Simulation summary

According to rev-vdW-DF2, Sn2CdPb3Te6 in Amm2, orthorhombic has a density of states within about 0.4 eV of the Fermi level of 0.161 states/eV per atom.

According to r2SCAN+SOC, Ni2CuPt3Nb6 in C2/m, monoclinic (at 10 GPa) has a density of states within about 0.4 eV of the Fermi level of 0.609 states/eV per atom.

According to TM, Sn8RhRu3 in P422, tetragonal has a density of states within about 0.4 eV of the Fermi level of 0.570 states/eV per atom and an energy of mixing from RuSn2 and RhSn2 in the I4/mcm structure of -3.237 meV/atom.

According to r2SCAN meta-GGA, Mn3NiN in P-4m2 has a density of states within about 0.4 eV of the Fermi level of 0.471 states/eV per atom, a highest zone-centre vibration of the computed cell of 669.5 cm⁻¹ and a largest spin moment on one atom of 3.260 μB.

According to DFT-LDA, RhIr3Fe in Cm, monoclinic (remark: not the ground state) has a density of states within about 0.4 eV of the Fermi level of 1.161 states/eV per atom, a spin polarisation near the Fermi level of 0.89 % and a largest spin moment on one atom of 2.290 μB.

At the DFT (PBEsol) level, TiHf5S6 in P-62m, hexagonal shows a density of states within about 0.4 eV of the Fermi level of 0.158 states/eV per atom.

According to WC, InRh2Mn in R-3m, rhombohedral has a density of states within about 0.4 eV of the Fermi level of 0.555 states/eV per atom and a largest spin moment on one atom of 3.764 μB.

At the r2SCAN meta-GGA level, Ga2PtZr in Cmcm, orthorhombic shows a density of states within about 0.4 eV of the Fermi level of 0.382 states/eV per atom.

According to LDA (VWN), L10 NiMn has a density of states within about 0.4 eV of the Fermi level of 1.060 states/eV per atom and a largest spin moment on one atom of 2.943 μB.

According to r2SCAN+rVV10, ordered In0.5Ga0.5S in I4/mcm, tetragonal has a density of states within about 0.4 eV of the Fermi level of 0.073 states/eV per atom.

At the DFT (PBEsol) level, Rh4Zr4Zn3Mg in I4mm, tetragonal (-0.8% uniaxial strain along [001]) shows a density of states within about 0.4 eV of the Fermi level of 0.606 states/eV per atom, an energy relative to the unstrained cell of 0.458 meV/atom and a uniaxial stress, positive in tension of -1.104 GPa.

According to r2SCAN meta-GGA, CoNi3Al8 in Pm-3m has a density of states within about 0.4 eV of the Fermi level of 0.498 states/eV per atom and a highest zone-centre vibration of the computed cell of 335.0 cm⁻¹.

At the DFT (PBEsol) level, B7N4Sb3 in I-4m2, tetragonal shows a density of states within about 0.4 eV of the Fermi level of 0.198 states/eV per atom.

According to optPBE-vdW, fluorite-type LaH2 in Fm-3m, cubic has a density of states within about 0.4 eV of the Fermi level of 0.329 states/eV per atom, a Drude plasma energy (mean over directions) of 3.788 eV and a resistivity times mean free path, ρλ (mean over directions) of 17.40 10⁻¹⁶ Ω m². Experiment gives LaH2 (Fm-3m) a plasma energy of 3.88 eV (film, ellipsometry).

According to HISS, In3Pd3Pt3Sc2Zr in Imm2, orthorhombic (+1% biaxial strain in the (100) plane) has a density of states within about 0.4 eV of the Fermi level of 0.379 states/eV per atom, an energy relative to the unstrained cell of 2.512 meV/atom and a mean in-plane stress, positive in tension of 2.278 GPa.

According to DFT-LDA, WNb2CN2 in Pm, monoclinic has a density of states within about 0.4 eV of the Fermi level of 0.191 states/eV per atom.